TiGeO4 (space group F-43m), lattice parameters set to SiGeO4 values | GGA-PBEsol (remark: without LO-TO splitting) | highest phonon wavenumber at q = 0 (without LO–TO splitting): 1322 cm⁻¹
delta′-NbN (space group P63/mmc) | MACE-MPA-0 (machine-learned potential) (remark: without LO-TO splitting) | highest phonon wavenumber at q = 0 (without LO–TO splitting): 613 cm⁻¹
In2GaAs3 (space group Imm2) | GGA-PBE (remark: without LO-TO splitting) | highest phonon wavenumber at q = 0 (without LO–TO splitting): 239 cm⁻¹
HfVN2 (space group P4/mmm) | MACE-MPA-0 (machine-learned potential) (remark: not the ground state; without LO-TO splitting) | highest phonon wavenumber at q = 0 (without LO–TO splitting): 464 cm⁻¹
Si (space group Ia-3), at 4.5 GPa | GGA-PBE (remark: without LO-TO splitting) | highest phonon wavenumber at q = 0 (without LO–TO splitting): 480 cm⁻¹ [experiment: Si (diamond, Fd-3m) at ambient pressure: highest zone-centre phonon 15.56 THz (Raman spectroscopy)]
CoNiSn4 (space group P4/mmm) | MACE-MPA-0 (machine-learned potential) (remark: without LO-TO splitting) | highest phonon wavenumber at q = 0 (without LO–TO splitting): 190 cm⁻¹
LiPbSi (space group P63/mmc), on the lattice of LiPbGe | MACE-MPA-0 (machine-learned potential) (remark: without LO-TO splitting) | highest phonon wavenumber at q = 0 (without LO–TO splitting): 237 cm⁻¹
TiNbO4 (space group R-3m) | MACE-MPA-0 (machine-learned potential) (remark: without LO-TO splitting) | highest phonon wavenumber at q = 0 (without LO–TO splitting): 490 cm⁻¹
HfSe2 (space group P21/c), +2% biaxial strain in the (100) plane, other dimensions held | GGA-PBE (remark: without LO-TO splitting) | highest phonon wavenumber at q = 0 (without LO–TO splitting): 226 cm⁻¹
hexagonal La2O3 (space group P-3m1), biaxial ε_∥ = -3%, (0001) plane | r²SCAN (remark: without LO-TO splitting) | highest phonon wavenumber at q = 0 (without LO–TO splitting): 448 cm⁻¹ [experiment: unstrained La2O3 (P-3m1): highest zone-centre phonon 408 cm⁻¹ (single crystal, Raman spectroscopy)]
ordered Ge0.5Si0.5O2 (space group Cmmm), biaxial ε_∥ = +2%, (001) plane | GGA-PBEsol (remark: without LO-TO splitting) | highest phonon wavenumber at q = 0 (without LO–TO splitting): 835 cm⁻¹
As2Te2S (space group R3m) | LDA (remark: without LO-TO splitting) | highest phonon wavenumber at q = 0 (without LO–TO splitting): 233 cm⁻¹